Crystal  Symmetry  measured  Theory  Result
ZrCoAl4  #51  -  r2SCAN  free-carrier plasma energy without interband screening 3.00 eV; lowest principal unscreened plasma frequency 2.14 eV; lowest plasmon energy 16.63 eV; localized surface plasmon resonance quality factor −ε_1/ε_2 at 633 nm 0.03; fraction of incident sunlight absorbed by an opaque specimen 43 %; luminous transmittance T_lum for a 10 nm thin film 22 %
In2Nb3Cl9  #12  -  r2SCAN  CBM effective mass 16.00 m_e
RbKSnO3  #15  -  HSE06  computed energy band gap 3.84 eV
Ag8Se2S  Cm  -  r²SCAN shifted to the HSE06 gap  refractive index at 589 nm nearly normal to the ab plane 4.00; RI at 589 nm (along b) 3.57; 589 nm refractive index along an indicatrix axis inclined at 9° to a 3.66
Zr3TiRh2  P4/mmm  -  r2SCAN  ΔH_f -0.56 eV per atom
Ba2Np2O7  #74  -  HSE06  computed energy band gap 2.52 eV
HfNb3C4  #221  -  r2SCAN  Hf-5d N(E_F) per eV per Hf atom 0.22; Nb-4d N(E_F) per eV per Nb atom 0.52; C-2p N(E_F) per eV per C atom 0.16
BaAgIn2Sn  #44  -  r2SCAN  volumetric mass density 6.91 g/cm3
Y2FeIrSi2  #115  -  r2SCAN  saturation magnetization 0.009 T; spin polarization ratio at the Fermi level 11 %
CsSc(HPO4)2  #14  volume = 12.88 Å³/atom (295 K, diffraction)  r2SCAN  mean atomic volume 12.9 Å3/atom
LiMoBr6  #12  -  r²SCAN+U+rVV10  n(Mo 4d) per atom summed over filled states 4.6; n(Br 4p) per atom summed over filled states 5.3; bromine 4p band centre (filled states only, valence band top at zero) -1.75 eV
RbZnCrCl6  #149  -  r²SCAN+U+rVV10 shifted to the HSE06 gap  n(0) 1.75; clamped-ion dielectric permittivity ε(∞) 3.05; index of refraction at 589 nm 1.78; zero-frequency electronic birefringence Δn(0) 0.027; optical birefringence at 589 nm 0.032; Abbe number 28